Simulation summary

compound	space group	case	theory	remark	result	measured
SbB2NAs2	Imm2	-	DFT-HSE06	-	density of states within about 0.2 eV of the Fermi level 0.163 states/eV per atom	-
UCu2Si2	I4/mmm, No. 139	-	PBEsol+SOC	-	magnetic moment 0.00 μB per atom	net moment 0.35 μB/atom (at 2 K, by magnetisation measurements, on a single crystal)
Ti6CSb	R-3, No. 148	-	SCAN+rVV10	-	density of states within about 0.2 eV of the Fermi level 0.592 states/eV per atom	-
CrMnF6	R-3	-	DFT-PBEsol	-	lowest optical phonon at the zone centre (negative if imaginary) 79.74 cm⁻¹	-
Nb7Ni	R-3m, No. 166	on the lattice of Nb7Pt	DFT-r2SCAN	-	calculated band gap 0.00 eV	-
Hf6SnBi2	P-62m, No. 189	P-62m order with 42% unlike pairs	DFT-HSE06	doubtful: it includes the strain energy of another functional's geometry	energy relative to the P-62m order with 50% unlike pairs 33.91 meV/atom	-
MgCdCu3Ga	P63mc	-	WC	-	volume 14.4 Å³ per atom	-
Ba4Zn2PNAs2	Pm, No. 6	-1.5% biaxial strain in the (001) plane, other dimensions held	GW (G₀W₀@HSE06)	-	calculated smallest direct gap 1.254 eV	-
C14H14N4O4	P-1, No. 2	-	rVV10	-	volume 9.2 Å³ per atom	volume 9.93 Å³/atom (298 K, diffraction)
Ag8In3Sn	R3m	+3% uniaxial strain along [0001], other dimensions held	r²SCAN+SOC	-	density of states within about 0.4 eV of the Fermi level 0.342 states/eV per atom	-
Li4Tl2Al2Se3S5	P1, No. 1	-	PET-MAD-S 1.6+D3(BJ) (machine-learned potential)	-	volume 22.5 Å³ per atom	-
Ti3MoSi4	Pm	-	DFT-r2SCAN	-	shortest distance from Ti to its first shell of neighbours 2.537 Å; longest distance from Ti to its first shell of neighbours 2.749 Å	-
B2 RhAl	-	+0.75% biaxial strain in the (001) plane	LAK	-	volume 13.7 Å³ per atom	-
PoAsBr	P3m1	-	vdW-DF-cx	without LO-TO splitting	highest zone-center phonon 206 cm⁻¹	-
C8H12S4	P-1	-	DFT (LDA)	doubtful	electron effective mass 2.68 electron masses	-
ZrCu4Cd	F-43m, No. 216	-	DFT (LDA)	-	density of states within about 0.2 eV of the Fermi level 0.208 states/eV per atom	-
InTe2	Cmcm, No. 63	-	rVV10	-	formation energy -0.18 eV per atom	-
TiCo2Si6	P-3m1, No. 164	-3% biaxial strain in the (11-20) plane	revTPSS	-	density of states within about 0.2 eV of the Fermi level 0.355 states/eV per atom	-
Cu2ZnCdGa2S6	P1, No. 1	+1.2% biaxial strain in the (001) plane	DFT-PBEsol	-	calculated smallest direct gap 0.404 eV	-
CaRhF6	R-3, No. 148	-	optPBE-vdW	doubtful: it includes the strain energy of another functional's geometry	formation energy -2.59 eV per atom	-
Fr3CsBrCl3	Amm2, No. 38	-	DD-r²SCANH	-	onset of strong absorption (10 per μm) 8.081 eV; reflectance at 589 nm 4.412 %; refractive index at 589 nm 1.532; extinction coefficient at 589 nm 0.000; refractive index at 193 nm 1.685; extinction coefficient at 193 nm 0.000	-
BiAlH6	Fm-3m, No. 225	-	DFT-r2SCAN	-	formation energy 0.30 eV per atom	-
TlPtBiO6	P312, No. 149	-0.8% biaxial strain in the (10-10) plane	DFT-PBEsol	-	density of states within about 0.2 eV of the Fermi level 0.181 states/eV per atom; energy relative to the unstrained cell 1.130 meV/atom; mean in-plane stress, positive in tension -1.450 GPa	-
La3CuZn2CdSi2	Amm2	on the lattice of Sc3CuZn2CdSi2	DFT-r2SCAN	-	mean distance to the nearest neighbour 2.608 Å; mean distance from the La site to its 15 nearest neighbours 3.101 Å	-
Ti2Ag3	I4/mmm, No. 139	at 15 GPa	PBEsol+SOC	-	magnetic moment 0.25 μB per atom	-
Hf2TiTe6	C2/m, No. 12	-	rev-vdW-DF2	-	lattice constant a 17.74 Å; lattice constant b 3.860 Å; lattice constant c 8.263 Å; density 7.242 g/cm³; mean distance to the nearest neighbour 2.829 Å; β of the conventional cell 108.4 °	-
PbH3BrClF	Pnma, No. 62	at 4 GPa	DD-RSH-CAM	-	calculated band gap 4.42 eV	-
C2H7NS	Cc, No. 9	-	rVV10	-	electron effective mass 1.07 electron masses	-
Lu2Si2O7	Fd-3m	on the lattice of Sc2Si2O7	DFT-r2SCAN	-	mean distance to the nearest neighbour 1.838 Å; mean distance from the Lu site to its 2 nearest neighbours 2.014 Å	-
SO3	P21/c, No. 14	+1% uniaxial strain along [001]	r²SCAN+D3(BJ)	-	volume 12.7 Å³ per atom	unstrained SO3 (P21/c): volume 13.78 Å³/atom (diffraction)
ordered GeS0.6Se0.4	Immm, No. 71	-	DFT-PBEsol	-	lowest optical phonon at the zone centre (negative if imaginary) -95.78 cm⁻¹	-
LiAgCuTaTe4	P222	-	DFT-r2SCAN	-	formation energy -0.48 eV per atom	-